{"formula": "strontium indate", "sg": "I4/mmm", "xc": "r²SCAN+D3(BJ)", "average electron effective mass [m_0]": 0.26}
{"formula": "beta-tin(II) sulfide", "case": "(001) biaxial strain, ε∥ = +3%, ε⊥ = 0", "xc": "LDA", "calculated energy band gap [eV]": 0.43, "lab value": "unstrained SnS (Pnma): band gap = 1.01 eV (powder, diffuse reflectance spectroscopy)"}
{"formula": "Al4B3P7", "sg": "Imm2", "case": "at the lattice parameters of Al4B3As7", "xc": "SCAN", "directionally averaged hole effective mass (harmonic mean) [m_0]": 0.298}
{"formula": "Zr2Pt3", "sg": "Cmcm", "xc": "GGA-PBEsol", "average volume per atom [Å³ per atom]": 17.5}
{"formula": "COS", "sg": "R3m", "xc": "vdW-DF3-opt1", "G_Hill [GPa]": 4.83, "Young's modulus E in the Hill approximation [GPa]": 12.27, "C11 [GPa]": 13.80, "C12 [GPa]": 6.26, "C13 [GPa]": 1.12}
{"formula": "Rb2Li2ZrS4", "sg": "C222", "xc": "HSE", "calculated lowest direct bandgap [eV]": 4.017, "directionally averaged hole effective mass (harmonic mean) [m_0]": 1.214}
{"formula": "Rb2MgHgF6", "sg": "Fm-3m", "xc": "PBEsol+D3", "lowest zone-center optical phonon frequency (negative if imaginary) [cm⁻¹]": 52.36}
{"formula": "SnSi2", "sg": "Fm-3m", "xc": "GFN1-xTB (tight binding)", "E − E(C2/m) [meV atom⁻¹]": 888.8}